First-principles data

NaVO3 (Cm), no spin / DFT (r2SCAN) / average volume per atom: 12.3 Å³/atom [experiment: NaVO3 (Cc): volume = 13.74 Å³/atom (diffraction)]
K2Cu2TiSe4 (potassium copper titanium selenide) (P4_2/mcm) / DFT (PBE) / average volume per atom: 25.3 Å³/atom
PrMnCo4 (P-6m2) / DFT (r2SCAN) / average volume per atom: 14.9 Å³/atom
Ta3IrB3 (tantalum iridium boride) (Cmcm) / DFT (PBE) / average volume per atom: 11.9 Å³/atom
GeC4F2 (C2/m), ISPIN = 1 / r2SCAN+rVV10 / average volume per atom: 14.5 Å³/atom
La2C3 (I-43d) / DFT (PBE) / average volume per atom: 17.2 Å³/atom [experiment: volume = 17.14 Å³/atom (diffraction)]
intermetallic BaSn3 (R-3m) / DFT (r2SCAN) / average volume per atom: 31.8 Å³/atom [experiment: BaSn3 (P63/mmc): volume = 30.93 Å³/atom (120 K, diffraction)]
Zr2CAs (R-3m) / DFT (r2SCAN) / average volume per atom: 16.5 Å³/atom
NpZn2Si2 (neptunium zinc silicide) (I4/mmm) / DFT (PBE) / average volume per atom: 17.1 Å³/atom
Ga2Se2S (Cc) / DFT (r2SCAN) / average volume per atom: 24.1 Å³/atom
Ni2SbTe (P-6m2) / DFT (r2SCAN) / average volume per atom: 17.7 Å³/atom
Zr2TcFe (Fm-3m) / DFT (r2SCAN) / average volume per atom: 17.2 Å³/atom